hunchunite (Au2Pb), biaxially strained by +2% in the (001) plane | DFT (PBEsol) | volume: 21.2 A^3/atom; vs experimental value: unstrained Au2Pb (Fd-3m): volume = 20.75 Å³/atom (diffraction)